Calculated properties

* Pt$_{5}$Ra [P6/mmm]: r2SCAN meta-GGA theoretical VBM–CBM gap 0.0 eV
* MoN$_{2}$Nb [Pmmn]: r2SCAN meta-GGA mass density 8.71 g cm⁻³, energy relative to competing phases 156 meV per atom, E$_{coh}$ 6.20 eV atom⁻¹, DOS at the Fermi level 0.43 per eV per atom
* Cu$_{2}$O(111) surface [Pn$\bar{3}$m]: r2SCAN meta-GGA surface energy 0.8 J/m²
* Sc5SiTe5 [C2/m]: r2SCAN meta-GGA mass density 5.07 g cm⁻³, energy relative to competing phases 34 meV per atom, E$_{coh}$ 4.59 eV atom⁻¹, DOS at the Fermi level 0.28 per eV per atom
* MgCd2Se3 [Imm2], neutral Se vacancy, Se-rich: r²SCAN+rVV10 formation enthalpy 3.2 eV
* BaO$_{2}$Zn [P3$_{1}$21]: r2SCAN meta-GGA electronic contribution to the dielectric constant 3.87, frequency of the lowest Γ-point optical mode 76 cm⁻¹, maximum phonon frequency ω$_{max}$ at Γ (with NAC) 629 cm⁻¹
* ordered Bi$_{2}$Se$_{0.5}$S$_{2.5}$ [C2/m]: r²SCAN+rVV10 mass density 6.36 g cm⁻³, energy relative to competing phases 102 meV per atom, E$_{coh}$ 3.18 eV atom⁻¹
* BCr$_{2}$(013) surface [Fddd]: the study of adsorption in HSE06+D4 (starting from r²SCAN's structures) ΔE$_{ads}$ of H (HSE06-D4) -0.85 eV, ΔE$_{ads}$ of N (HSE06-D4) -0.90 eV, difference in adsorption energies ΔE$_{ads}$(H) − ΔE$_{ads}$(N) from D4-corrected HSE06 0.05 eV
* SiY$_{2}$ [Cmcm]: r2SCAN meta-GGA shear modulus of elasticity 38 GPa, Young's modulus of elasticity 95 GPa
* Mo$_{3}$NZn$_{3}$ [Fd$\bar{3}$m]: r2SCAN meta-GGA E$_{f}$ -0.2 eV atom⁻¹
* tetradymite (Bi$_{14}$S$_{8}$Te$_{13}$) [R$\bar{3}$], substitutional molybdenum impurity at the bismuth site: the study of a defect in HSE06 (with r²SCAN+rVV10's lattice and size correction) E$_{C}$ − E$_{D}$ (HSE06) 0.67 eV, deepest defect level from the nearest band edge (HSE06) 0.16 eV
* InSi$_{2}$Y$_{6}$(101) surface [Immm]: r2SCAN meta-GGA surface energy 1.1 J/m²
* CrMo$_{17}$N$_{36}$(10$\bar{1}$4) surface [R3m], no spin: r2SCAN meta-GGA (remark: may be polar) surface energy 2.5 J/m²
* Ti5Nb [Cm]: r2SCAN meta-GGA volume per atom 17 Å³/atom
* InLaO [P4/nmm]: HSE06 hybrid DFT volume per atom 24 Å³/atom
* Ti4CN3 [I4/mmm]: r2SCAN meta-GGA magnetic moment 0.0 Bohr magnetons per atom
* MnFe5Co6 [Immm], (100) surface: RPBE energy of hydrogen adsorption with the revised Perdew–Burke–Ernzerhof (RPBE) functional -0.537 eV
* GdHg3 [P63/mmc]: r2SCAN meta-GGA E$_{f}$ -0.4 eV atom⁻¹
* N$_{2}$ZnZr [Pna2$_{1}$]: r²SCAN+rVV10 shear modulus of elasticity 41 GPa, Young's modulus of elasticity 112 GPa
* BaN$_{6}$ [P2$_{1}$/m]: r2SCAN meta-GGA theoretical VBM–CBM gap 4.3 eV
* Lu$_{2}$RhTl [P4/mmm]: r²SCAN+rVV10 mass density 12.60 g cm⁻³, energy relative to competing phases 5 meV per atom, E$_{coh}$ 5.04 eV atom⁻¹, DOS at the Fermi level 0.51 per eV per atom
* FeIn$_{7}$O$_{28}$V$_{8}$ [P1]: r²SCAN+U (remark: the magnetic order is undecided) maximum magnetic moment on an individual atom 3.45 μB, saturation magnetization 0.22 T, lowest energy among non-FM spin configurations, referenced to FM 0.0 meV per magnetic atom
* LuAcO3 [Pnma]: HSE06 hybrid DFT theoretical VBM–CBM gap 5.8 eV
* SrCu23O24 [P-1]: r²SCAN+U shear modulus of elasticity 29 GPa, Young's modulus of elasticity 79 GPa
* spinel O$_{4}$Sc$_{2}$Zn: r²SCAN+rVV10 mass density 4.42 g cm⁻³, energy relative to competing phases 40 meV per atom, E$_{coh}$ 6.29 eV atom⁻¹
* ordered LaTe$_{0.25}$S$_{0.75}$(01$\bar{1}$8) surface [R$\bar{3}$m]: r2SCAN meta-GGA work function φ 2.2 eV
* HfNbSb(001) surface [I4/mmm]: RPA, on RPBE's structures adsorption energy of CO in the random phase approximation -0.87 eV
* AsMg$_{3}$Rh$_{4}$(114) surface [I4/mmm]: r2SCAN meta-GGA surface energy 1.6 J/m²
* AuSc$_{2}$ [Pnma]: DFT (PBEsol) bulk modulus B$_{0}$ 90 GPa
* scheelite-type O$_{4}$ScV [I4$_{1}$/a]: QSGW theoretical VBM–CBM gap 4.9 eV; vs expt.: O4ScV (I41/amd): optical gap 3.49 eV (77 K, lowest band of the luminescence excitation spectrum)
* In$_{2}$Na$_{2}$S$_{6}$Si [Cc]: HSE06 hybrid DFT theoretical minimum direct band gap 3.48 eV, theoretical E$_{g}$ (with SOC) 3.47 eV; vs expt.: band gap 3.27 eV (monoclinic)
* Ge$_{4}$Ti$_{3}$Zr$_{2}$(001) surface [Pnma]: r2SCAN meta-GGA work function φ 4.0 eV